First-principles data

- FeSi-type RuSi (P213), Ir substituting for Ru, 25% Ir: DFT (LDA) theoretical largest energy gap near the Fermi level 0.223 eV, theoretical HOMO-LUMO gap 0.000 eV [observed: undoped RuSi (P213): band gap = 0.26 eV (electrical transport)]
- WO3 (Pm-3m), Re substituting for W, 11.1% Re: DFT (LDA) (remark: doubtful: the cells may differ in a second way, such as a distortion that only some of them made, so their differences needn't come from the stated change) theoretical largest energy gap near the Fermi level 0.503 eV [observed: WO3 (P21/c): band gap = 2.7 eV (n-type)]
- Gd5Se2O10Br3 (C2/m), In on the Se site, on 1 of 4 sublattice sites: HISS (remark: doubtful) theoretical largest energy gap near the Fermi level 2.882 eV
- Ga2AlN3 (Pm), neutral vacancy on the N sublattice (site 3 of 6), 24-atom simulation cell: EV93 theoretical largest energy gap near the Fermi level 1.738 eV, theoretical HOMO-LUMO gap 0.000 eV [observed: Ga2AlN3 (alloy, P63mc): band gap = 4.09 eV (film, photoluminescence peak)]
- monoclinic LaTaO4: GW (G0W0@r²SCAN) theoretical largest energy gap near the Fermi level 5.174 eV, theoretical HOMO-LUMO gap 5.174 eV
- GaI2 (C2/m), Ge substituting for Ga, 1 in 8: HSE06+D3(BJ) theoretical largest energy gap near the Fermi level 1.118 eV, theoretical HOMO-LUMO gap 0.000 eV
- Cd5ZnS6 (R3), I on the S site (site 4 of 4), on 1 of 12 sublattice sites: hybrid DFT (HSE06) theoretical largest energy gap near the Fermi level 1.983 eV, theoretical HOMO-LUMO gap 0.000 eV
- Cd2Zn4S3Se3 (P3m1): SG4 theoretical largest energy gap near the Fermi level 0.664 eV, theoretical HOMO-LUMO gap 0.664 eV
- ZnO (P3m1), Cu substituting for Zn, 1 in 18: DFT (r2SCAN) theoretical largest energy gap near the Fermi level 0.483 eV, theoretical HOMO-LUMO gap 0.000 eV [observed: undoped ZnO (phase not stated): band gap = 3.37 eV (direct, bulk, approximate)]
- CsAgAu2Se2 (C2/m), neutral vacancy on the Au sublattice, 36-atom simulation cell: hybrid DFT (HSE06) (remark: doubtful: a missing or small moment may come from starting with too little spin, or none) theoretical largest energy gap near the Fermi level 2.422 eV
- B2NP (P-4m2): mBJ theoretical largest energy gap near the Fermi level 2.165 eV, theoretical HOMO-LUMO gap 2.165 eV
- Cd2Zn2Se3Te (C2): DD-PBE0 theoretical largest energy gap near the Fermi level 1.659 eV, theoretical HOMO-LUMO gap 1.659 eV
- Ag3CuI4 (I-42m), neutral Ag vacancy (site 2 of 2), 32-atom cell: hybrid DFT (HSE06) theoretical largest energy gap near the Fermi level 2.537 eV, theoretical HOMO-LUMO gap 0.000 eV
- Ag2ZnSiO4 (I-4): hybrid DFT (HSE06) theoretical largest energy gap near the Fermi level 2.092 eV, theoretical HOMO-LUMO gap 2.092 eV
- rhombohedral Ba2BiTaO6, Ac on the Ba site, on 1 of 8 sublattice sites: hybrid DFT (HSE06) theoretical largest energy gap near the Fermi level 3.530 eV, theoretical HOMO-LUMO gap 0.000 eV [observed: Ba2BiTaO6 (R-3): band gap = 3.2 eV (film, 40 nm, optical absorption)]
- Ge2SiN4 (I-42d), Al on the Ge site, 12.5% Al substitution: hybrid DFT (HSE06) theoretical largest energy gap near the Fermi level 3.810 eV, theoretical HOMO-LUMO gap 0.000 eV, net spin magnetisation per cell 1 Bohr magnetons, largest single-site spin moment (m_max) 0.099 Bohr magnetons
- LaScO3 (P-6m2), neutral O vacancy, 45-atom cell: hybrid DFT (HSE06) (remark: doubtful: the moment doesn't fit the electron count, so bands are partly filled on this k-mesh) theoretical largest energy gap near the Fermi level 2.515 eV, theoretical HOMO-LUMO gap 0.000 eV, net spin magnetisation per cell 1 Bohr magnetons, largest single-site spin moment (m_max) 0.047 Bohr magnetons [observed: undoped LaScO3 (Pnma): band gap = 6.0 eV (onset of optical conductivity)]
- KB2SbO6 (R-3), neutral O self-interstitial, 40-atom simulation cell: BEEF-vdW theoretical largest energy gap near the Fermi level 3.465 eV, theoretical HOMO-LUMO gap 3.465 eV
- Cs2Pt2NiSe4 (Fmmm), neutral vacancy on the Ni sublattice, 36-atom simulation cell: DD-RSH-CAM theoretical largest energy gap near the Fermi level 1.091 eV, theoretical HOMO-LUMO gap 0.920 eV, net spin magnetisation per cell 2 Bohr magnetons, largest single-site spin moment (m_max) 0.280 Bohr magnetons
- GaAl5N4P2 (Cm), Si on the P site (site 2 of 2), on 1 of 8 sublattice sites: hybrid DFT (HSE06) (remark: doubtful: a missing or small moment may come from starting with too little spin, or none) theoretical largest energy gap near the Fermi level 0.289 eV, theoretical HOMO-LUMO gap 0.000 eV, net spin magnetisation per cell 0.000 Bohr magnetons, largest single-site spin moment (m_max) 0.000 Bohr magnetons
- Cd3InAlO6 (R3m), neutral vacancy on the Cd sublattice (site 3 of 3), 33-atom simulation cell: r²SCAN+rVV10 theoretical largest energy gap near the Fermi level 0.426 eV, theoretical HOMO-LUMO gap 0.000 eV
- Pb4SnSe4Te (Cm), Sb on the Pb site (site 2 of 4), on 1 of 12 sublattice sites: rMS-RPBEl theoretical largest energy gap near the Fermi level 0.367 eV, theoretical HOMO-LUMO gap 0.000 eV [observed: undoped Pb4SnSe4Te (alloy, Fm-3m): band gap = 0.14 eV (300 K, handbook value)]
- InGa5P4As2 (C222), neutral vacancy on the Ga sublattice (site 2 of 3), 24-atom simulation cell: hybrid DFT (HSE06) theoretical largest energy gap near the Fermi level 1.328 eV, theoretical HOMO-LUMO gap 0.000 eV
- InAl2NP2 (I-4m2), C on the N site, on 1 of 5 sublattice sites: hybrid DFT (HSE06) theoretical largest energy gap near the Fermi level 0.961 eV, theoretical HOMO-LUMO gap 0.961 eV, net spin magnetisation per cell 1 Bohr magnetons, largest single-site spin moment (m_max) 0.360 Bohr magnetons
- In2HfSiO7 (Cm), Pb on the In site, on 1 of 6 sublattice sites: DFT (PBEsol) theoretical largest energy gap near the Fermi level 1.791 eV, theoretical HOMO-LUMO gap 0.054 eV
- Cd6SSe2Te3 (Pmm2), Sb on the Se site, on 1 of 4 sublattice sites: hybrid DFT (HSE06) theoretical largest energy gap near the Fermi level 0.498 eV, theoretical HOMO-LUMO gap 0.000 eV, net spin magnetisation per cell 1 Bohr magnetons, largest single-site spin moment (m_max) 0.316 Bohr magnetons
- Sc3In3AlN7 (R3m), Y substituting for Sc (site 1 of 3), 1 in 9: RS-DDH theoretical largest energy gap near the Fermi level 2.129 eV, theoretical HOMO-LUMO gap 2.129 eV
- SrCuSF (P4/nmm), Bi on the S site, on 1 of 8 sublattice sites: WC theoretical largest energy gap near the Fermi level 0.915 eV, theoretical HOMO-LUMO gap 0.000 eV [observed: undoped SrCuSF (P4/nmm): band gap = 3.1 eV]
- In5Al2Sb7 (Cm), Ga on the In site (site 1 of 5), on 1 of 15 sublattice sites: hybrid DFT (HSE06) theoretical largest energy gap near the Fermi level 0.694 eV, theoretical HOMO-LUMO gap 0.694 eV
- Mg2Zn4Se3Te3 (Cm), neutral antisite Te on the Se sublattice (site 3 of 3), 36-atom simulation cell: hybrid DFT (HSE06) theoretical largest energy gap near the Fermi level 2.237 eV, theoretical HOMO-LUMO gap 2.237 eV
- cubic SrTiO3 (Pm-3m), Se substituting for O, 1 in 24: hybrid DFT (HSE06) (remark: doubtful: the cell's symmetry or starting geometry may have kept it from a lower structure) theoretical largest energy gap near the Fermi level 2.462 eV, theoretical HOMO-LUMO gap 2.462 eV [observed: undoped SrTiO3 (Pm-3m): band gap = 3.2 eV (powder, photoelectrochemical photocurrent spectrum)]
- vacancy-ordered double perovskite Cs2ZrCl6, neutral Zr self-interstitial, 36-atom simulation cell: DD-PBE0 (remark: doubtful: the k-mesh, or the interpolation on it, may be too coarse) theoretical largest energy gap near the Fermi level 3.131 eV [observed: Cs2ZrCl6 (Fm-3m): optical gap = 4.77 eV (nanostructure, UV-visible absorption onset)]